First-principles data

Compound  Symmetry  Theory  Cell volume per atom [Å3/atom]  expt.
Ca2SeS  P4/mmm  LDA  22.9  -
SnNaAs  P63mc  PET-OMAD-S (machine-learned potential)  26.8  -
VZr2CN2  P-3m1  SevenNet-0 (machine-learned potential)  11.4  -
calcium difluoride  Fm-3m  RPBE  14.7  volume 13.59 Å³/atom (diffraction)